r2SCAN run on Sr2Fe3O3Se2 in Pbam finished: electronic DOS in a window of about ±0.4 eV centered on the Fermi energy = 0.272 states/eV per atom, spin polarization around the Fermi energy = -85.84 %, maximum local spin moment = 3.487 μB; vs experiment: ordered moment = 3.47 μB (for Fe, 2 K, neutron powder diffraction)
r²SCAN+SOC run on AgIn in P6/mmm, Pb substituting for Ag, 1 in 18 (remark: doubtful: it includes the strain energy of another functional's geometry) finished: ΔE_sub = 1.14 eV
HSE06 run on monoclinic Si5C in P2/m, no. 10, neutral vacant C site, 48-atom cell finished: electronic DOS in a window of about ±0.4 eV centered on the Fermi energy = 0.118 states/eV per atom
r²SCAN+rVV10+SOC run on triclinic In5AlAs2Sb4 in P1, no. 1, P incorporated on the Sb sublattice (site 2 of 4), 1 in 12 (remark: doubtful: it includes the strain energy of another functional's geometry) finished: ΔE_sub = -0.29 eV
r2SCAN run on monoclinic LaPt2Ni in C2/m, no. 12, Zr incorporated on the La sublattice (20-fold site), 1 in 9 finished: electronic DOS in a window of about ±0.4 eV centered on the Fermi energy = 0.671 states/eV per atom, spin polarization around the Fermi energy = -16.62 %, net magnetic moment of the simulation cell (spin only) = 3.354 μB, maximum local spin moment = 0.480 μB
TM run on rhombohedral RbZn2BO3Cl2 in R32, no. 155, Hg incorporated on the B sublattice, 1 in 4 finished: net magnetic moment of the simulation cell (spin only) = 1 μB, maximum local spin moment = 0.424 μB
HSE06 run on orthorhombic CsHg2InSe4 in I222, no. 23 finished: cell volume per atom = 36.0 Å³/atom
LDA run on cubic HfIrCoAl in F-43m, no. 216, (110) surface, 8.7 Å film finished: magnetization M = 0.00 μB per atom